{"formula": "cubic BiGdPd", "sg": "F-43m", "xc": "HSEsol", "calculated direct band gap [eV]": 0.60, "measured": "band gap 0.07 eV (polycrystal, thermal activation of resistivity above room temperature)"}
{"formula": "monoclinic MoO7TeZn2", "sg": "P21", "case": "with r2SCAN cell and atomic positions", "xc": "GLLB-SC", "calculated direct band gap [eV]": 5.10}
{"formula": "ferroelectric tin hexathiohypodiphosphate", "case": "with r2SCAN cell and atomic positions", "xc": "DD-r2SCANH with spin-orbit coupling", "calculated direct band gap [eV]": 3.22}
{"formula": "tetragonal Ca12Al14O33 (dodecacalcium hepta-aluminate)", "sg": "I-4", "xc": "RPBE", "calculated direct band gap [eV]": 2.11, "measured": "Ca12Al14O33 (I-43d): band gap 7.0 eV (stoichiometric insulating C12A7, approximate)"}
{"formula": "epsilon-iron monosilicide", "xc": "HSE06+D3", "calculated direct band gap [eV]": 0.44, "measured": "smallest direct gap 0.07 eV (cubic FeSi (B20), single crystal, 7 K, spectroscopic ellipsometry)"}
{"formula": "tetragonal SeO2 (selenious anhydride)", "sg": "P42/mbc", "xc": "GGA-PBE", "calculated direct band gap [eV]": 3.65}
{"formula": "monoclinic Bi2Cl8Hg3S2", "sg": "C2/m", "case": "structure relaxed with r2SCAN+rVV10", "xc": "r2SCAN0", "calculated direct band gap [eV]": 5.07, "measured": "band gap 3.26 eV (optical measurement)"}
{"formula": "alpha-dibismuth trimolybdenum dodecaoxide", "case": "with r2SCAN cell and atomic positions", "xc": "G₀W₀@PBE", "calculated direct band gap [eV]": 4.12, "measured": "band gap 2.88 eV"}
{"formula": "zircon-type holmium vanadate", "xc": "HSEsol", "remark": "4f levels left out", "calculated direct band gap [eV]": 4.57, "measured": "band gap 3.79 eV (optical absorption)"}
{"formula": "Bi4GeTe7", "sg": "P-3m1", "xc": "HSEsol", "calculated direct band gap [eV]": 0.88, "measured": "band gap 0.22 eV (0 K)"}
{"formula": "rhombohedral InF3 (indium trifluoride)", "sg": "R-3c", "xc": "B3LYP", "calculated direct band gap [eV]": 6.34, "measured": "band gap 8.2 eV"}
{"formula": "Pb4Ga4GeS12", "sg": "P-421c", "xc": "BLYP", "calculated direct band gap [eV]": 2.38, "measured": "band gap 2.28 eV (optical absorption edge)"}
{"formula": "orthorhombic Sb2Se3", "sg": "Pnma", "xc": "HSE06+D3", "calculated direct band gap [eV]": 1.35, "measured": "smallest direct gap 1.22 eV"}
{"formula": "orthorhombic ClO3PbV", "sg": "Pnma", "case": "structure relaxed with r2SCAN+rVV10", "xc": "an optimally tuned hybrid with spin-orbit coupling", "calculated direct band gap [eV]": 4.11, "measured": "band gap 2.25 eV (powder, diffuse reflectance)"}
{"formula": "sulvanite-type copper niobium selenide", "xc": "HSE06+D3", "calculated direct band gap [eV]": 2.72, "measured": "smallest direct gap 2.45 eV (powder, optical absorption)"}
{"formula": "AlH3", "sg": "R-3c", "xc": "vdW-DF3-opt2", "calculated direct band gap [eV]": 2.53, "measured": "optical gap 3.72 eV (powder, UV-vis diffuse reflectance absorption edge)"}